First-principles data

intermetallic Cu₂Al [P-62m, No. 189]
functional: r2SCAN
volume: 12.5 Å³/atom

Nb2Se3 [P21/m]
functional: r2SCAN+rVV10
volume: 20.3 Å³/atom
expt.: volume 20.02 Å³/atom (diffraction)

calcium zinc silicide (CaZnSi₂) [Cmcm, No. 63]
functional: LDA
volume: 17.8 Å³/atom

delafossite CuGaO2 [R-3m]
functional: r2SCAN
volume: 10.9 Å³/atom
expt.: volume 11.32 Å³/atom (diffraction)

SrRaNH [R-3m, No. 166]
functional: r2SCAN+rVV10
volume: 21.9 Å³/atom

intermetallic Cs₂Au₂Hg [Cm, No. 8]
functional: r2SCAN
volume: 40.4 Å³/atom

RbTaF6 [R-3]
functional: r2SCAN
volume: 16.2 Å³/atom

barium lead titanium oxide (BaPbTi₂O₆) [I4mm, No. 107]
functional: r2SCAN
volume: 13.0 Å³/atom

intermetallic Zr₃Tl [Pm-3m, No. 221]
functional: r2SCAN
volume: 22.4 Å³/atom

RbNbO3 [Pm-3m]
functional: HSE06
volume: 13.0 Å³/atom
expt.: RbNbO3 (P-1): volume 17.27 Å³/atom (diffraction)

DyBiO3 [R3c]
functional: r2SCAN
volume: 15.8 Å³/atom

NbSeBr [C2/m, No. 12]
functional: r2SCAN+D4
volume: 24.1 Å³/atom

YSn3As4 [P4/mmm]
functional: r2SCAN
volume: 24.3 Å³/atom

zirconium tin nitride (Zr₃SnN) [P6₃/mmc, No. 194]
functional: PBE
volume: 18.7 Å³/atom

sodium niobium selenide (NaNbSe₂) [P6₃/mmc, No. 194]
functional: r2SCAN
volume: 20.4 Å³/atom
expt.: volume 20.10 Å³/atom (diffraction)

scandium thiophosphate (ScPS₄) [P-1, No. 2]
functional: r2SCAN+D4
volume: 22.1 Å³/atom

RhIrO4 [I41md]
functional: r2SCAN
volume: 10.5 Å³/atom

GaTeI [Pnnm, No. 58]
functional: optB86b-vdW
volume: 34.5 Å³/atom

intermetallic YbBi₂ [I4/mmm, No. 139]
functional: r2SCAN+rVV10
volume: 33.4 Å³/atom

magnesium gallium selenide (MgGa₂Se₄) [R-3m, No. 166]
functional: r2SCAN+rVV10
volume: 24.0 Å³/atom

magnesium zirconium sulfide (MgZr₂S₄) [P2/m, No. 10]
functional: PBEsol
volume: 19.4 Å³/atom

lanthanum nickel rhodium silicide (LaNi₂Rh₂Si) [Cmmm, No. 65]
functional: r2SCAN
volume: 15.4 Å³/atom

Sc₂Cu₂Sr₃O₅S₂ [I4/mmm, No. 139]
functional: r2SCAN
volume: 15.3 Å³/atom
expt.: volume 15.42 Å³/atom (diffraction)

lithium palladium oxide (Li₂PdO₃) [C2/m, No. 12]
functional: r2SCAN
volume: 9.0 Å³/atom